Simulation summary

## AlZn2MgCa (100) surface in I-4m2, thickness t = 10.5 Å
r2SCAN meta-GGA results
work function φ: 3.63 eV

## AuCa5Si2 in Fmmm, Hf-for-Ca substitution (site 2 of 3), 1-in-20 replacement
HSE06 hybrid DFT results
substitution energy E_sub: 0.82 eV

## MgHf2Pd9 in P4/mmm
HISS results
electronic density of states near the Fermi level (within about 0.4 eV): 0.216 states/eV per atom

## PtN2O2 in R-3m, Au substituting for Pt, 1 in 7
HSE06 hybrid DFT results
computed highest occupied to lowest unoccupied eigenvalue gap: 1.068 eV
total spin magnetic moment of the cell: 1 μ_B
largest atomic spin magnetic moment: 0.360 μ_B

## Ni7TaAs2 in I4/mmm, neutral Ta-site vacancy, 50-atom supercell
DFT (PBEsol) results
electronic density of states near the Fermi level (within about 0.4 eV): 0.503 states/eV per atom

## A15 trichromium silicide, Fe-for-Si substitution, with 12.5% iron
PBEsol+DMFT results
largest screened d-shell local moment in the paramagnetic phase: 1.047 μ_B
maximum short-time (τ = 0) d-shell moment: 2.037 μ_B

## FeZr3N in Cmcm, Ga-for-Fe substitution, 1-in-6 replacement
DFT (PBEsol) results
a-axis length: 3.263 Å
length of lattice vector b: 11.14 Å
unit-cell parameter c: 8.679 Å
average nearest-neighbor distance at the 6-coordinate dopant site: 2.737 Å
volume change per atom: 1.232 %

## MoWCr2N4 in P3m1
HISS results
electronic density of states near the Fermi level (within about 0.4 eV): 0.262 states/eV per atom

## IrTi3 (010) surface in Immm, thickness t = 8.8 Å
r2SCAN+SOC results
remark: doubtful: it includes the strain energy of another functional's geometry
E_surf: 2.21 J m⁻²

## ZnY4Se3 in I4/mmm, S-for-Se substitution (site 1 of 2), 1-in-12 replacement
HSE06 hybrid DFT results
electronic density of states near the Fermi level (within about 0.4 eV): 0.368 states/eV per atom

## ZnLa3N in R-3c, O-for-N substitution, 1-in-6 replacement
DFT (PBEsol) results
substitution energy E_sub: -2.91 eV

## Al3AgCuSc in P6_3/mmc
r2SCAN meta-GGA results
ρ_calc: 4.912 g/cm³
mean NN distance: 2.659 Å
a-axis length: 5.278 Å
unit-cell parameter c: 8.333 Å
mean Cu–neighbor distance (6 nearest neighbors): 2.581 Å
mean Ag–neighbor distance (6 nearest neighbors): 2.581 Å

## AlIrTiMg in F-43m, Tl-for-Al substitution, with 25% thallium
HSE06 hybrid DFT results
a-axis length: 6.262 Å
average nearest-neighbor distance at the 8-coordinate dopant site: 2.795 Å
volume change per atom: 3.203 %

## NbTaScYO8 in P2
MACE-MPA-0 (machine-learned potential) results
B0: 137 GPa

## In5AgMg4, (110)-oriented slab, about 9 Å thick, with tin in place of the outermost indium
HISS results
work function φ: 4.02 eV

## Cu4YMg in F-43m, neutral Y-on-Mg antisite defect, 24-atom supercell
HSE06 hybrid DFT results
electronic density of states near the Fermi level (within about 0.4 eV): 0.403 states/eV per atom

## ScNi2P2 in I4/mmm, (100) surface, 7.4 Å film
r2SCAN+rVV10 results
work function φ: 4.34 eV

## cubic palladium diselenide
DFT (PBEsol) results
V/N: 19.4 Å3/atom
experiment: PdSe2 (Pbca): volume 21.20 Å³/atom (diffraction)

## Ca2AlGeAs in P21/m, (010) surface, 16.9 Å film
r2SCAN+rVV10 results
ionization potential: 3.82 eV

## C40 tantalum digermanide, Ni-for-Ge substitution (site 2 of 2), with 16.7% nickel
DFT (PBEsol) results
electronic density of states near the Fermi level (within about 0.4 eV): 0.593 states/eV per atom

## Pt2Sn2SSe7 in Cm, freestanding sheet, 1L
DFT-LDA results
remark: doubtful
ionization potential: 5.75 eV

## lithium cobalt phosphate (LiCoPO4) in C2/c, neutral O-site vacancy (3-fold site), 42-atom supercell
r2SCAN meta-GGA results
total spin magnetic moment of the cell: 18 μ_B
largest atomic spin magnetic moment: 2.654 μ_B

## InPd7Sb2As2 in C2/m, neutral As-on-Pd antisite defect (12-fold site), 48-atom supercell
DFT (PBEsol) results
electronic density of states near the Fermi level (within about 0.4 eV): 0.343 states/eV per atom

## ZrCs2Se3 in Cmcm
HISS+SOC results
computed widest DOS gap near the Fermi level EF: 2.557 eV
computed highest occupied to lowest unoccupied eigenvalue gap: 2.557 eV

## Cs2BaThS4 in P2/m, As substituting for S (next to 1 Th), 12.5% As
HSE06 hybrid DFT results
computed highest occupied to lowest unoccupied eigenvalue gap: 1.105 eV
total spin magnetic moment of the cell: 1 μ_B
largest atomic spin magnetic moment: 0.599 μ_B

## YbCu2Si2 in I4/mmm, (100) surface, 3.9 Å film
r2SCAN meta-GGA results
mean NN distance: 2.431 Å
vertical distance between the film's topmost and bottommost nuclei: 2.210 Å
closest atom–atom distance: 2.324 Å

## Hf2CN in R3m, neutral C self-interstitial, pure-element reservoirs, 28-atom supercell
HSE06 hybrid DFT results
remark: doubtful: it includes the strain energy of another functional's geometry
formation enthalpy: 1.20 eV

## Hf4C2SiGe in P-6m2
MACE-MPA-0 (machine-learned potential) results
softest optical mode frequency at q = 0 (negative if unstable): 60.59 cm-1

## Ir7Fe in I4/mmm, Cu-for-Fe substitution, 1-in-4 replacement
r2SCAN meta-GGA results
electronic density of states near the Fermi level (within about 0.4 eV): 0.828 states/eV per atom
spin polarisation of the electronic states near the Fermi level: -1.65 %
total spin magnetic moment of the cell: 4.592 μ_B
largest atomic spin magnetic moment: 3.339 μ_B

## LuYO3 in Cm, Ti-for-Lu substitution (site 2 of 3), 1-in-6 replacement
DFT (PBEsol) results
computed highest occupied to lowest unoccupied eigenvalue gap: 0.147 eV

## AlAuS2 in P4_2/m
PBEsol+D3(BJ) results
remark: doubtful: it includes the strain energy of another functional's geometry
formation energy: -0.60 eV/atom

## YZrAs in I4/mmm, neutral Y interstitial, 30-atom cell
DFT-LDA results
electronic density of states near the Fermi level (within about 0.4 eV): 0.759 states/eV per atom